Compound	Symmetry	Theory	Shear modulus G [GPa]	Elastic modulus (E) [GPa]	measured
LiBa4CrRe2O12	R-3m	r²SCAN+U	64	165	-
Mg2CdO3	P-3m1	DFT-r2SCAN	90	227	-
KVO$_{3}$	#57	r²SCAN+U	12	31	-
Cr$_{2}$O$_{3}$	#71	r²SCAN+U	114	284	Cr2O3 (R-3c): shear modulus = 129 GPa, Young's modulus = 276 GPa (probably elevated)